Calculated properties

With r²SCAN+D4, we obtain for WO3 [I4mm] a formation energy of -2.19 eV per atom. Experimentally, WO3 (P21/c) has a formation enthalpy of -842.9 kJ/mol.
Calculations on Pd15Al16 [Fm-3m] with r²SCAN yield a density of 7.49 g/cm³, an energy above competing phases of 41 meV/atom, a cohesive energy of 4.70 eV/atom and a states at Fermi level of 0.30 per eV per atom.
Calculations on KPdTlAs2 [Cmcm] with r²SCAN, of the electrons alone, at long wavelengths yield a birefringence of 1.442 and a refractive index of 4.458.
Calculations on Si2SBr2 [Cmcm] with r²SCAN+rVV10 yield a density of 2.93 g/cm³, an energy above competing phases of 65 meV/atom and a cohesive energy of 3.74 eV/atom.
With Boltzmann equation in PET-MAD, on a structure that the potential relaxed and DFT didn't, we obtain for Ca2Pt3O8 [R-3m] (temperature: 300) a mean lattice thermal conductivity at 300 K by the Boltzmann equation in a learned potential of 21.79 W/(m K), a lattice thermal conductivity in its best direction at 300 K by the Boltzmann equation in a learned potential of 25.95 W/(m K), a lattice thermal conductivity in its worst direction at 300 K by the Boltzmann equation in a learned potential of 13.46 W/(m K), a ratio of the best direction's lattice thermal conductivity to the worst's at 300 K by the Boltzmann equation in a learned potential of 1.93, a mean lattice thermal conductivity with one isotope of each element at 300 K by the Boltzmann equation in a learned potential of 22.00 W/(m K) and a mean width of the phonons, as a share of their frequency, at 300 K by the Boltzmann equation in a learned potential of 0.8 %.
Calculations on Mg5HgIn3Al [P4mm] with r²SCAN yield a density of 5.34 g/cm³, an energy above competing phases of 36 meV/atom, a cohesive energy of 2.09 eV/atom and a states at Fermi level of 0.33 per eV per atom.
Calculations on KGaS2 [C2/c] with r²SCAN yield a density of 2.65 g/cm³, an energy above competing phases of 56 meV/atom and a cohesive energy of 3.59 eV/atom.
With Boltzmann transport at a constant relaxation time (r²SCAN's bands fitted to HSE06's, with spin-orbit coupling), we obtain for rocksalt PbTe (temperature: 600, bands: hse06, doping: 20) a Seebeck coefficient with 10²⁰ electrons per cm³ at 600 K from the bands alone of -82 μV/K, a conductivity mass with 10²⁰ electrons per cm³ at 600 K of 0.12 mₑ, a complexity factor with 10²⁰ electrons per cm³ at 600 K of 4.1, a peak power factor with electrons at 600 K for 10 fs of 15.1 μW/(cm K²), a peak power factor with electrons at 600 K for 10 fs along the best axis of 15.1 μW/(cm K²) and a ratio of the best axis's peak power factor with electrons at 600 K to the worst axis's at that doping of 1.0.
With PBEsol, quasi-harmonic to first order, we obtain for Ti4MoC4N [R-3m] a mean linear thermal expansion from 300 to 1000 K by PBEsol of 8.0 10⁻⁶/K, a mean linear thermal expansion at 300 K by PBEsol of 6.4 10⁻⁶/K, a mean Grüneisen parameter at 300 K by PBEsol of 1.83 and a thermal pressure coefficient at 300 K by PBEsol of 5.52 MPa/K.
Calculations on bromargyrite (AgBr) with r²SCAN+rVV10 yield a computed least direct gap of 3.26 eV. In the lab, AgBr (phase not stated) shows a smallest direct gap of 4.44 eV (4.2 K, exciton peak plus binding energy, optical absorption).
With r²SCAN+rVV10, we obtain for Li2MgSnTe4 [P2/m] a net magnetic moment of 0.00 μB per atom.
With a Pourbaix diagram (r²SCAN, with tabulated energies of ions and oxides), we obtain for Mg6AuGa2 [P-62m] (pH: 7) a driving force to decompose in water at pH 7 and 1.23 V of 5.34 eV per atom, a share of its atoms other than O and H that dissolve or leave as gas at pH 7 and 1.23 V of 67 % and a volume of the solids with oxygen that it turns into at pH 7 and 1.23 V, over its own of 0.3.
With r²SCAN, we obtain for LiSrAuSnP [P4/nmm] a volume of 21.9 Å³ per atom.
With r²SCAN, we obtain for Th3CO [P3m1] (remark: the magnetic order is undecided) a net magnetic moment of 0.09 μB per atom.
With r²SCAN, we obtain for Ca2B6O11 [P21/c] a net magnetic moment of 0.00 μB per atom.
With r²SCAN with spin-orbit coupling, we obtain for α-As2Te3 a spin splitting at the valence edge in r2SCAN of 0.000 meV, a Rashba coefficient of the valence edge in r2SCAN of 0.00 eV Å, a spin splitting at the conduction edge in r2SCAN of 0.000 meV, a Rashba coefficient of the conduction edge in r2SCAN of 0.00 eV Å and a valley splitting of the valence edge in r2SCAN of 0.000 meV.
With PBEsol, we obtain for RaAuH2 [I4/mcm] a resistivity at 300 K of a square wire 8 nm wide of 48.0 μΩ cm.
With r²SCAN, we obtain for Pd3TlPbS2 [R-3m] a root-mean-square Fermi velocity of 3.42 10⁵ m/s and a ratio of the middle to the lowest plasma frequency of 1.1.
Calculations on La2CBr2 [R-3m] with rev-vdW-DF2 yield a formation energy of -1.21 eV per atom.
Calculations on CdGeO3 ilmenite [R-3] with r²SCAN yield a computed least direct gap of 2.49 eV.
With r²SCAN+rVV10, we obtain for Na2Ti3S6 [R-3] a density of 2.97 g/cm³, an energy above competing phases of 7 meV/atom, a cohesive energy of 4.83 eV/atom and a states at Fermi level of 0.45 per eV per atom.
Calculations on Hf3NbPb2C2 [P3m1] with anisotropic Eliashberg theory in PBEsol yield a superconducting temperature by anisotropic Eliashberg theory of 2.2 K.
With phonons alone in r²SCAN, at 300 K, we obtain for BaAl3Si [I4mm] a mean free path of electrons at 300 K in r2SCAN of 8.4 nm.
With r²SCAN, we obtain for NaNbSe2 [P63/mmc] a density of 5.56 g/cm³, an energy above competing phases of -31 meV/atom and a cohesive energy of 4.34 eV/atom.